First-principles data

Formula, Space group, Case, Functional, Remark, Result, observed
intermetallic HfCuPb, Pnma, -, PBEsol, -, electronic density of states near the Fermi level (within about 0.4 eV) 0.534 states/eV per atom, -
hafnium vanadium nitride (Hf₂V₃N₅), P6̄m2, lattice parameters set to Nb₂V₃N₅ values, N12-SX, -, theoretical E_g 0.00 eV, -
silicon tetrafluoride, C2/c, -, LDA, doubtful, directional harmonic mean hole mass ⟨1/m_h*⟩⁻¹ 7.175 m₀, -
cubic tin telluride, -, -, LDA, -, theoretical E_g 0.00 eV, band gap 0.18 eV
C₁₉H₁₄F₆N₂, P1̄, at 1 GPa, LDA, -, theoretical direct band gap 1.513 eV, -
intermetallic LaIr₃Ni₂, P6/mmm, -, PBEsol, -, electronic density of states near the Fermi level (within about 0.2 eV) 0.866 states/eV per atom; modulus of rigidity (Hill average) 93.23 GPa; VRH-averaged elastic modulus E 245.3 GPa; C11 338.4 GPa; C12 180.0 GPa; C13 146.4 GPa, -
Zr2TiPd2Ni2As4, Pm, -3% biaxial strain in the (001) plane, r²SCAN, -, reflectivity R(λ = 589 nm) 53.35 %; index of refraction at 589 nm 3.511; extinction coefficient at 589 nm 3.123; index of refraction at 193 nm 1.918; extinction coefficient at 193 nm 2.037, -
intermetallic CrPt, Pmma, -, PBEsol+SOC, -, electronic density of states near the Fermi level (within about 0.4 eV) 1.110 states/eV per atom; largest local magnetic moment (spin contribution) 2.264 μ_B; maximum absolute local orbital moment 0.065 μ_B, "CrPt (P4/mmm): ordered moment 2.24 μB (for Cr, neutron diffraction)"